DFT results

| compound | space group | case | theory | volume per atom [Å³/atom] | observed |
|---|---|---|---|---|---|
| Co1 Fe1 Ni1 | Amm2 | - | DFT (PBEsol) | 11 | - |
| 24R-carborundum | R3m | -1.5% biaxial strain in the (0001) plane | PET-MAD-S 1.6+D3(BJ) (machine-learned potential) | 10 | unstrained SiC (24-layer polytype, R3m): volume 10.37 Å³/atom (diffraction) |
| germanium(II) sulfide (GeS) | F-43m | - | rev-vdW-DF2 | 28 | GeS (Pnma): volume 20.54 Å³/atom (diffraction) |
| N5 Nb2 Ru2 Zr1 | Imm2 | - | DFT (PBE) | 11 | - |
| B3 Ga1 N6 Sc2 | Cm | - | optB88-vdW | 10 | - |
| As1 Ni1 Ta4 | P4/mcc | - | DFT (PBE) | 16 | - |
| Fe1 O4 V1 Zn1 | Cmcm | - | PBE+U | 12 | - |
| Sr2TiPbO6 | Fm-3m | - | WC | 13 | - |
| w-boron nitride | - | -2.4% biaxial strain in the (0001) plane | non-SCC DFTB (tight binding) | 6 | unstrained BN (F-43m): volume 5.91 Å³/atom (diffraction) |
| ordered CdS0.4Se0.2Te0.4 | R3m | -0.75% uniaxial strain along [0001] | DFT (r2SCAN) | 30 | - |
| nickel(II) chromate (NiCrO4) | Pnma | - | PBEsol+U | 12 | NiCrO4 (Cmcm): volume 11.51 Å³/atom (diffraction) |
| Hf1 O2 Pb1 S1 | P4/mmm | at 5 GPa | PET-OMAD-S (machine-learned potential) | 16 | - |
| rock-salt tungsten monocarbide | - | - | DFT (r2SCAN) | 10 | WC (P-6m2): volume 10.32 Å³/atom (diffraction) |
| B3 Ga4 P7 | Cm | - | DFT (PBE) | 16 | - |
| simple cubic elemental tin | - | - | DFT (r2SCAN) | 29 | Sn (I41/amd): volume 27.05 Å³/atom (diffraction) |
| ordered Cd0.5Zn0.5Se0.5Te0.5 | R3m | - | DFT (PBE) | 30 | - |